Computed values

Ta₂W₂C₃Si [C2/m, No. 12] by DFT-HSE06 => calculated band gap 0.00 eV
Zr4Zn2S [C2/m], (100) surface, 13.3 Å film by DFT-HSE06 => calculated band gap 0.00 eV
RhCu4Zn5 [P4/mmm], (101) surface, 8.7 Å film by DFT-HSE06 => calculated band gap 0.00 eV
Pd8GaTe2 [P-1], (100) surface, 8.1 Å film by EV93 => calculated band gap 0.00 eV
LaCuHf₂N₄ [Cmcm, No. 63] by HISS => calculated band gap 1.46 eV
AgIn2PSe2 [I-4m2], (100) surface, 4.2 Å film by DFT-HSE06 => calculated band gap 1.17 eV
Al₄PN₃ [Pm3̄m, No. 221] by GW (G0W0 from r2SCAN) => calculated band gap 1.89 eV
Pt2CuIn [I4/mmm], (100) surface, 8.1 Å film by r2SCAN+SOC => calculated band gap 0.00 eV
Ca₃Ga₄Si₂, slab cut parallel to the (110) plane, approximately 8 Å thick, indexed in the ordered unit cell, with Li on the outermost Ca sites by DFT-r2SCAN => calculated band gap 0.00 eV
Mg2Si [P-62m], (10-10) surface, 6.1 Å film by DFT-HSE06 => calculated band gap 0.00 eV [lab value: bulk Mg2Si (Fm-3m): band gap 0.77 eV (extrapolated to 0 K)]
YHfSb, slab cut parallel to the (100) plane, approximately 8 Å thick, indexed in the ordered unit cell, with Gd on the outermost Y sites by DFT-HSE06 => calculated band gap 0.00 eV
FeNiTi₂O₆ [R3, No. 146] by DFT-HSE06 => calculated band gap 1.94 eV
Mg₄NbPd₅ [P4/mmm, No. 123], (1 1 0) face, 8.3 Å thick film by DFT-HSE06 => calculated band gap 0.00 eV
Nb₂MoGa₂ [P4/mbm, No. 127], (1 0 0) face, 10.1 Å thick film by HISS => calculated band gap 0.00 eV
YMn₂B₂ [I4/mmm, No. 139] by DFT (LDA) => calculated band gap 0.00 eV
Y₂PTe [R3̄m, No. 166] by DFT-r2SCAN => calculated band gap 0.00 eV
YPd₂Sn [P6₃/mmc, No. 194], (101̄0) face, 7.8 Å thick film by DFT-HSE06 => calculated band gap 0.00 eV [lab value: bulk YPd2Sn (D0_3 (BiF3 type), Fm-3m): band gap 0 eV (a metal, no gap)]
MgBiS2Br, (100) film, about 13 Å thick (on the ordered crystal's own axes) by DFT-PBEsol => calculated band gap 1.26 eV
Sr₁₂Ag₃Pt [R3̄, No. 148] by DFT-PBEsol => calculated band gap 0.00 eV
ScAs, (001) film, about 14 Å thick, with Lu for the outermost Sc by N12-SX => calculated band gap 0.00 eV
AgCu₂ [P3̄m1, No. 164], (112̄0) face, 6.7 Å thick film by DFT-HSE06 => calculated band gap 0.00 eV
PbGe3 [I-42d] by revTPSS => calculated band gap 0.00 eV
Au₂Sn₃ [R3̄c, No. 167], (101̄1) face, 11.7 Å thick film by HISS => calculated band gap 0.00 eV
Ti₂V₂Mn [I4/mmm, No. 139] by optB86b-vdW => calculated band gap 0.00 eV